DFT results

compound; space group; case; measured; functional; remark; result
SnTiBa2O6; Fm-3m; -; -; DFT-PBEsol; -; lattice constant a 8.104 Å
Sn3GeO8; Cm; -; -; DFT-r2SCAN; -; "lattice constant a 14.58 Å; lattice constant b 3.117 Å; lattice constant c 10.35 Å"
cubic Ti2C; -; point defect Ba_Ti, 12.5% Ba doping; -; DFT-r2SCAN; -; "lattice constant a 8.897 Å; mean distance from the doped site to its 3 nearest neighbours 2.749 Å; change in volume per atom 9.838 %"
Ca3MgO4; Pmmm; -; -; DFT-r2SCAN; -; "lattice constant a 3.284 Å; lattice constant b 4.700 Å; lattice constant c 6.607 Å"
Al3Au3La; Pmmn; -; -; DFT-r2SCAN; -; "lattice constant a 4.404 Å; lattice constant b 7.139 Å; lattice constant c 8.663 Å; density 9.886 g/cm³; mean distance to the nearest neighbour 2.671 Å; shortest distance between two atoms 2.545 Å"
CuAl2-type FeGe2; -; point defect Pb_Ge, 1 in every 16 substituted; -; DFT-r2SCAN; -; "lattice constant a 6.021 Å; lattice constant c 4.961 Å; mean distance from the doped site to its 15 nearest neighbours 3.011 Å; change in volume per atom 4.306 %"
LaLuSc2O6; Imm2; N substituting for O (site 3 of 3), 1 in 18; -; DFT-r2SCAN; -; "lattice constant a 5.649 Å; lattice constant b 8.146 Å; lattice constant c 5.581 Å; mean distance from the doped site to its 3 nearest neighbours 2.207 Å; change in volume per atom 0.495 %"
CaPtAl2; R3m; Hf substituting for Ca, 1 in 8; -; DFT-r2SCAN; -; "lattice constant a 4.300 Å; lattice constant c 15.61 Å; mean distance from the doped site to its 11 nearest neighbours 3.082 Å; change in volume per atom -2.880 %"
NaCl-type ThGe; -; point defect In_Ge, 1 in every 16 substituted; -; DFT-r2SCAN; -; "lattice constant a 6.108 Å; mean distance from the doped site to its 6 nearest neighbours 3.148 Å; change in volume per atom 0.877 %"
NiPtCo4Fe4; Amm2; -; -; DFT-PBEsol; -; "lattice constant a 3.519 Å; lattice constant b 3.583 Å; lattice constant c 17.87 Å; density 10.51 g/cm³; mean distance to the nearest neighbour 2.479 Å; shortest distance between two atoms 2.455 Å"
ordered PdIn0.5Al0.5; P4/mmm; -; -; DFT-r2SCAN; -; "lattice constant a 3.068 Å; lattice constant c 6.730 Å; density 9.297 g/cm³; mean distance to the nearest neighbour 2.683 Å; shortest distance between two atoms 2.616 Å"
Cr23C6; Fm-3m; -; a = 10.66 Å (face-centred cubic); DFT-r2SCAN; -; lattice constant a 10.48 Å
ilmenite-type TiNiO3; -; point defect Ru_Ni, 1 in every 8 substituted; -; DFT-r2SCAN; not the ground state; "lattice constant a 5.045 Å; lattice constant c 13.68 Å; mean distance from the doped site to its 6 nearest neighbours 2.078 Å; change in volume per atom 0.483 %"
ordered Cd0.75Zn0.25O; Pmn21; point defect Ga_Cd (site 1 of 2), 1 in every 12 substituted; -; DFT-r2SCAN; -; "lattice constant a 6.940 Å; lattice constant b 6.099 Å; lattice constant c 5.574 Å; mean distance from the doped site to its 4 nearest neighbours 1.880 Å; change in volume per atom -1.829 %"
FeVF6; R-3; point defect Ni_Fe, 1 in every 4 substituted; -; DFT-r2SCAN; -; "lattice constant a 5.060 Å; lattice constant c 13.38 Å; mean distance from the doped site to its 6 nearest neighbours 1.993 Å; change in volume per atom -1.552 %"
AgPt9V2; P4/mmm; point defect Ni_Pt (site 1 of 4), 1 in every 18 substituted; -; DFT-r2SCAN; -; "lattice constant a 3.900 Å; lattice constant c 11.74 Å; mean distance from the doped site to its 12 nearest neighbours 2.795 Å; change in volume per atom -0.940 %"
Zr2RuGa8; P4/mmm; In substituting for Ga (site 2 of 3), 1 in 32; -; DFT-r2SCAN; -; "lattice constant a 4.174 Å; lattice constant c 10.81 Å; mean distance from the doped site to its 12 nearest neighbours 2.983 Å; change in volume per atom 0.937 %"
langasite-type SnGa5La3O14; -; -; a = 8.251, c = 5.146 Å (structure refinement); DFT-r2SCAN; -; "lattice constant a 8.281 Å; lattice constant c 5.167 Å"
monoclinic WO3; P21/c; point defect Zr_W (site 2 of 2), 1 in every 8 substituted; -; DFT-r2SCAN; -; "lattice constant a 7.739 Å; lattice constant b 7.680 Å; lattice constant c 10.93 Å; mean distance from the doped site to its 6 nearest neighbours 2.057 Å"
ZrHf2S2Se4; P-3m1; -; -; r2SCAN+D3(BJ); -; "lattice constant a 3.726 Å; lattice constant c 18.27 Å"
ZnCd5Se5Te; P1; point defect S_Se (site 2 of 5), 1 in every 10 substituted; -; DFT-r2SCAN; -; "lattice constant a 4.327 Å; lattice constant b 7.057 Å; lattice constant c 11.41 Å; mean distance from the doped site to its 4 nearest neighbours 2.521 Å; change in volume per atom -1.089 %"
Zn2MgSSe2; I-4m2; point defect P_Se, 1 in every 10 substituted; -; DFT-HSE06; -; "lattice constant a 3.985 Å; lattice constant c 17.33 Å; mean distance from the doped site to its 4 nearest neighbours 2.464 Å; change in volume per atom -0.453 %"
In6N5As; Cm; -; -; DFT-r2SCAN; -; "lattice constant a 6.322 Å; lattice constant b 11.01 Å; lattice constant c 6.312 Å"
ordered Sn0.5Si3Ge2.5C; P1; -; -; DFT-r2SCAN; -; "lattice constant a 3.702 Å; lattice constant b 6.497 Å; lattice constant c 11.15 Å"
ZnSiO3; Ibam; point defect Te_Zn, 1 in every 8 substituted; -; DFT-HSE06; -; "lattice constant a 9.771 Å; lattice constant b 10.24 Å; lattice constant c 5.518 Å; mean distance from the doped site to its 4 nearest neighbours 2.226 Å; change in volume per atom -1.474 %"
MgCN2; P63/mmc; point defect B_C, 12.5% B doping; -; DFT-r2SCAN; -; "lattice constant a 3.254 Å; lattice constant c 9.502 Å; mean distance from the doped site to its 2 nearest neighbours 1.324 Å; change in volume per atom 0.301 %"
CoNiGe4; Fmmm; Sn substituting for Ge, 1 in 16; -; DFT-PBEsol; -; "lattice constant a 8.173 Å; lattice constant b 8.138 Å; lattice constant c 10.25 Å; mean distance from the doped site to its 13 nearest neighbours 2.867 Å; change in volume per atom 2.079 %"
ordered In0.5Ga1.5NAs; Cmm2; -; -; DFT-r2SCAN; -; "lattice constant a 7.272 Å; lattice constant b 7.443 Å; lattice constant c 5.193 Å"
Ca6In2O; Fm-3m; S substituting for O, 1 in 4; -; DFT-r2SCAN; -; "lattice constant a 10.08 Å; mean distance from the doped site to its 6 nearest neighbours 2.670 Å; change in volume per atom 3.679 %"
Sn15GaAg4Au4; P1; -; -; DFT-PBEsol; -; "lattice constant a 9.125 Å; lattice constant b 9.357 Å; lattice constant c 9.374 Å"
orthorhombic perovskite ZnGeO3; -; point defect Mg_Zn, 1 in every 8 substituted; -; DFT-HSE06; -; "lattice constant a 5.076 Å; lattice constant b 7.295 Å; lattice constant c 4.985 Å; mean distance from the doped site to its 4 nearest neighbours 2.071 Å; change in volume per atom -0.149 %"
Ru2BaAs2; -; (101)-oriented film, ca. 8 Å thick, in the ordered crystal's own setting; -; DFT-PBEsol; -; "lattice constant a 4.151 Å; lattice constant b 12.78 Å; mean distance to the nearest neighbour 2.587 Å; height between the outermost atoms 6.653 Å"